Computed values

Task: estimate the HSE06 hybrid DFT result for Sn2Au2Ag2SrBaSe8 (P2) (+2% isotropic strain within the (001) plane).
Answer: calculated bandgap 1.1 eV

Q: What does HISS give for UAu2Si2 (P4/nmm) (remark: not the ground state)?
A: The calculated bandgap is 0.0 eV.
As measured, UAu2Si2 (I4/mmm) has a band gap of 0 eV (a metal, no gap).

Q: What does HSE06 hybrid DFT give for NaCs2AsF6 (Fm-3m)?
A: The calculated bandgap is 5.9 eV.

Task: estimate the HSEsol result for Pt2ZnIn2 (P-3m1) (at 8 GPa).
Answer: calculated bandgap 0.0 eV

Q: What does EV93 give for Pd3Ir3ScY5 (Imm2)?
A: The calculated bandgap is 0.0 eV.

Q: What does HSE06+D3 give for In2Si4O11 (P-1)?
A: The calculated bandgap is 4.1 eV.

Q: What does TASK give for AlRbSe2O8 (P-3m1) (at 12 gigapascals)?
A: The calculated bandgap is 5.3 eV.

Task: estimate the HSE06 hybrid DFT result for CoRh7 (I4/mmm).
Answer: calculated bandgap 0.0 eV

Task: estimate the DD-r2SCANH result for Cs2PdZnBr6 (I4/mmm).
Answer: calculated bandgap 3.1 eV

Task: estimate the HSE06 hybrid DFT result for ZnTaNi2 (P4/mmm) (on the lattice of MgTaNi2).
Answer: calculated bandgap 0.0 eV

Task: estimate the BLYP result for B20 cobalt monosilicide (P2_13).
Answer: calculated bandgap 0.0 eV

Task: estimate the GGA-PBEsol result for LaY2ScP4 (Imma) (-1.5% biaxial strain in the (001) plane).
Answer: calculated bandgap 0.0 eV